Calculated properties

compound; symmetry; case; theory; remark; result; measured
Ca2F3N3Ru2; #42; on the lattice of Sr2Ru2N3F3; PBE; -; "average nearest-neighbor distance 2.028 Å; average distance from the Ca site to its 2 nearest neighbors 2.282 Å"; -
Al4As3P; #25; +1% biaxial strain in the (001) plane; LDA; -; calculated band gap Eg 1.3 eV; -
Ga2TeSe; -; sheet; HSE06@PBE; -; calculated band gap Eg 2.0 eV; -
MgNSbSi; #156; -; PBEsol; -; volume 20 A^3/atom; -
Cd4N; #221; -; r²SCAN+rVV10; -; calculated band gap Eg 0.0 eV; -
SeTeW; -; sheet, +3% biaxial strain in its plane; PBE; without LO-TO splitting; highest optical phonon frequency at Γ 264 cm⁻¹; -
LaO6RuSr2; #148; -; vdW-DF; -; effective mass of electrons 0.82 m0; -
CaHfMnO6Sr; #47; -; PBE; doubtful; "electronic density of states near the Fermi level (within about 0.2 eV) 0.047 states/eV per atom; electron spin polarization in an energy window around EF 99.01 %"; -
Si2V; #139; -; PBEsol; -; "density ρ 4.735 g cm⁻³; average nearest-neighbor distance 2.543 Å; cell length a 3.113 Å; lattice parameter c 7.752 Å; average distance from the V site to its 10 nearest neighbors 2.555 Å"; Si2V (P6222): density = 4.627 g/cm³ (X-ray)
GeSi; #187; +1.6% uniaxial strain along [11-20]; HSEsol; -; calculated band gap Eg 0.4 eV; Si0.5Ge0.5 (alloy, amorphous): optical gap = 1.45 eV (film, hydrogenated a-Si,Ge:H, about 50 at.% Ge, glow discharge, Tauc plot)
Mo6PbS8; R-3; +1.2% biaxial strain in the (0001) plane; GFN1-xTB (tight binding); -; "electronic density of states near the Fermi level (within about 0.4 eV) 0.632 states/eV per atom; ΔE vs. the undeformed cell 2.726 meV/atom; half-trace of the in-plane stress tensor (compression negative) 1.624 GPa"; -
HfO8Si2Ti; #119; -; PBE; doubtful: it includes the strain energy of another functional's geometry; E_form -3.0 eV atom⁻¹; -
Al9Ta2Ti; #69; -; r²SCAN; -; E_form -0.4 eV atom⁻¹; -
BaO6PbZr2; #25; +1.5% uniaxial strain along [001]; rVV10; -; volume 15 A^3/atom; -
CuPt-ordered Ga2PAs; R3m; -; r²SCAN; -; volume 21 A^3/atom; -
Ba4O12Sn2TiZr; #139; +2% biaxial strain in the (100) plane; PBEsol; doubtful; reciprocal of the direction-averaged inverse hole effective mass 1.296 m0; -
Ca2F6Sr; #139; -; PET-MAD-S 1.6 (machine-learned potential); -; E_form -4.3 eV atom⁻¹; -
HgInPt; #156; -3.6% biaxial strain in the (0001) plane; r²SCAN; -; "electronic density of states near the Fermi level (within about 0.2 eV) 0.388 states/eV per atom; half-trace of the in-plane stress tensor (compression negative) -2.633 GPa"; -
GaLiSSe; #187; -; PBE+D3(BJ); -; electronic density of states near the Fermi level (within about 0.2 eV) 0.396 states/eV per atom; -
Na2AgBiSb2; P-4m2; -; RPBE; doubtful; electronic density of states near the Fermi level (within about 0.2 eV) 0.077 states/eV per atom; -
ScAlO3; Cm; -; mBJ; doubtful; effective mass of electrons 2.04 m0; -
Al2B3N2P3; #8; +3% uniaxial strain along [010]; LDA; doubtful; ΔE vs. the undeformed cell 9.484 meV/atom; -
Cl3P3Sb2V2; #25; -; SevenNet-l3i5 (machine-learned potential); without LO-TO splitting; highest optical phonon frequency at Γ 546 cm⁻¹; -
H3AlO3; P212121; +2% biaxial strain in the (001) plane; PBE; -; "cell length a 5.219 Å; unit-cell edge length b 5.259 Å; lattice parameter c 7.264 Å; density ρ 2.599 g cm⁻³; average nearest-neighbor distance 1.125 Å; smallest first-neighbour distance of hydrogen 0.985 Å"; "H3AlO3 (P212121): a = 5.063 Å (neutron diffraction, on the paper's own axes); unstrained H3AlO3 (monoclinic, P21/c): density = 2.42 g/cm³ (298 K)"
AlN; #216; on the lattice of GaN; PBE; -; calculated band gap Eg 3.3 eV; unstrained AlN (zinc blende, F-43m): band gap = 5.34 eV (indirect)
O4TiZr; #166; -; GW (G0W0@PBE); -; calculated band gap Eg 2.9 eV; O4TiZr (alloy, Pbcn): band gap = 3.65 eV (diffuse reflectance at room temperature)
NiScZn2; #225; -; PW91; -; calculated band gap Eg 0.0 eV; -
Sc2Ge2Se5; P-3m1; -; rev-vdW-DF2; -; "density ρ 4.956 g cm⁻³; average nearest-neighbor distance 2.717 Å; cell length a 3.913 Å; lattice parameter c 15.92 Å; average Se-site bond length (first coordination sphere) 2.772 Å"; -
MoHfCN; R3m; -; SevenNet-l3i5 (machine-learned potential); without LO-TO splitting; highest optical phonon frequency at Γ 613 cm⁻¹; -
Te2W; #205; -; rVV10; -; volume 26 A^3/atom; -
C2La3Sc3Zn2; #115; -; PET-MAD-S 1.6 (machine-learned potential); -; wavenumber of the lowest-lying optical phonon at the Brillouin zone centre (negative if imaginary) -38.36 cm⁻¹; -
Hf2O8TaV; #35; -; LAK; doubtful: it includes the strain energy of another functional's geometry; E_form -3.5 eV atom⁻¹; -